{"formula": "NbWSe2Te2", "sg": "P3m1, No. 156", "case": "-3% (0001) biaxial strain", "xc": "optB88-vdW", "V/N [Å³/atom]": 23.9}
{"formula": "alpha-quartz SiO2", "case": "-3% (0001) biaxial strain", "xc": "Tersoff (force field)", "V/N [Å³/atom]": 13.3, "measured": "unstrained SiO2 (P3121): volume = 12.58 Å³/atom (diffraction)"}
{"formula": "Hf2CN", "sg": "R-3m, No. 166", "case": "+2% (11-20) biaxial strain", "xc": "DFT (PBEsol)", "V/N [Å³/atom]": 12.1}
{"formula": "Fe4Co5Ni", "sg": "P4/mmm", "case": "+1.5% uniaxial strain along [100]", "xc": "EAM (force field)", "V/N [Å³/atom]": 11.3}